SrSnS₂ (space group Cm, no. 8)
functional: GGA-PBEsol
remark: without LO-TO splitting
highest zone-center phonon frequency: 218 cm-1

RbNaIn₂Br₄ (space group P2/m, no. 10)
functional: HSE06
remark: without LO-TO splitting
highest zone-center phonon frequency: 113 cm-1

RbWF₆ (space group R3̄, no. 148), constrained to the RbCrF₆ lattice
functional: GGA-PBEsol
remark: without LO-TO splitting
highest zone-center phonon frequency: 681 cm-1

LuCdPO (space group R3̄m, no. 166)
functional: GGA-PBEsol
remark: without LO-TO splitting
highest zone-center phonon frequency: 484 cm-1

ilmenite-type ZnGeO₃ (space group R3̄, no. 148), +3% (112̄0) biaxial strain, out-of-plane dimension fixed
functional: r²SCAN
remark: without LO-TO splitting
highest zone-center phonon frequency: 673 cm-1

Cd₅Se₃Te₂ (space group R3m, no. 160), +1.5% strain applied along the [0001] axis
functional: GGA-PBEsol
remark: without LO-TO splitting
highest zone-center phonon frequency: 187 cm-1

NiAu₃ (space group P4/mmm, no. 123), biaxially strained by -3% in the (001) plane
functional: EAM (force field)
remark: without LO-TO splitting
highest zone-center phonon frequency: 196 cm-1

Ta₃Ir₅ (space group Amm2, no. 38), pressurized to 3 GPa
functional: GGA-PBEsol
remark: without LO-TO splitting
highest zone-center phonon frequency: 218 cm-1

Sr₂Ca₂Cd₂P₂BiSb (space group Cm, no. 8), constrained to the Sr₂Ca₂Mg₂P₂BiSb lattice
functional: r²SCAN
remark: without LO-TO splitting
highest zone-center phonon frequency: 256 cm-1

Al3P2As (space group P-4m2), at 4 GPa
functional: r²SCAN
remark: without LO-TO splitting
highest zone-center phonon frequency: 495 cm-1

LiAgS (space group F-43m)
functional: GGA-PBEsol
remark: without LO-TO splitting
highest zone-center phonon frequency: 275 cm-1

Ag₂ZnGeTe₄ (space group I4̄, no. 82)
functional: PET-OMat-S (machine-learned potential)
remark: without LO-TO splitting
highest zone-center phonon frequency: 202 cm-1

B₄PAsSb₂ (space group R3m, no. 160), ε = +1% along [112̄0], all other strain components zero
functional: GGA-PBEsol
remark: without LO-TO splitting
highest zone-center phonon frequency: 754 cm-1

Nb₁₀ReNi (space group I4/mmm, no. 139)
functional: MACE-MPA-0 (machine-learned potential)
remark: without LO-TO splitting
highest zone-center phonon frequency: 231 cm-1

CuPt-ordered GaAlAs₂
functional: r²SCAN
remark: without LO-TO splitting
highest zone-center phonon frequency: 364 cm-1

Ca₂Pt₃Si (space group R3̄m, no. 166)
functional: PET-MAD-S 1.6 (machine-learned potential)
remark: without LO-TO splitting
highest zone-center phonon frequency: 272 cm-1

La6Cu2SiGeSe14 (space group P3), -1.2% uniaxial strain along [1-100]
functional: GGA-PBEsol
remark: doubtful: the cell may not be fully relaxed; without LO-TO splitting
highest zone-center phonon frequency: 427 cm-1

IrSnTe (space group P2₁/c, no. 14), biaxially strained by -3% in the (001) plane
functional: r²SCAN
remark: without LO-TO splitting
highest zone-center phonon frequency: 239 cm-1

Ru₂NiAl₃ (space group P3̄m1, no. 164), biaxially strained by +1.5% in the (0001) plane
functional: r²SCAN
remark: without LO-TO splitting
highest zone-center phonon frequency: 369 cm-1

BeZnGe₂As₄ (space group I4̄, no. 82), -1% strain applied along the [110] axis
functional: GGA-PBEsol
remark: without LO-TO splitting
highest zone-center phonon frequency: 523 cm-1

In₅PAs₄ (space group R3m, no. 160)
functional: r²SCAN
remark: without LO-TO splitting
highest zone-center phonon frequency: 315 cm-1

orthorhombic CrB
functional: r²SCAN
remark: without LO-TO splitting
highest zone-center phonon frequency: 843 cm-1

BaSnS₂ (space group Pm, no. 6)
functional: r²SCAN
remark: without LO-TO splitting
highest zone-center phonon frequency: 297 cm-1

K₂ZnPbO₄ (space group P2/m, no. 10), constrained to the K₂CdPbO₄ lattice
functional: SevenNet-l3i5 (machine-learned potential)
remark: without LO-TO splitting
highest zone-center phonon frequency: 439 cm-1

FrCoF₆ (space group R3̄, no. 148), constrained to the FrRhF₆ lattice
functional: r²SCAN
remark: without LO-TO splitting
highest zone-center phonon frequency: 869 cm-1

TiNi2Si (space group P63/mmc)
functional: GGA-PBEsol
remark: without LO-TO splitting
highest zone-center phonon frequency: 400 cm-1

LiPbSb (space group F4̄3m, no. 216)
functional: vdW-DF3-opt2
remark: without LO-TO splitting
highest zone-center phonon frequency: 174 cm-1

orthorhombic Sb₂Se₃, biaxially strained by -2% in the (010) plane
functional: r2SCAN+D3(BJ)
remark: without LO-TO splitting
highest zone-center phonon frequency: 229 cm-1
expt.: unstrained Sb2Se3 (orthorhombic Pbnm, Pnma): highest zone-centre phonon = 213.3 cm⁻¹ (single crystal, Raman spectroscopy)

NaScMnCl₆ (space group P312, no. 149)
functional: r²SCAN
remark: without LO-TO splitting
highest zone-center phonon frequency: 307 cm-1

Co2GaGe (space group Fm-3m)
functional: LDA
remark: without LO-TO splitting
highest zone-center phonon frequency: 224 cm-1

Ge₃Se₂Te (space group C2/c, no. 15)
functional: GGA-PBEsol
remark: without LO-TO splitting
highest zone-center phonon frequency: 177 cm-1

4H-ZnS (space group P6₃mc, no. 186), ε = +2% along [112̄0], all other strain components zero
functional: r²SCAN
remark: without LO-TO splitting
highest zone-center phonon frequency: 334 cm-1
expt.: unstrained ZnS (F-43m): highest zone-centre phonon = 277 cm⁻¹ (Raman scattering at room temperature)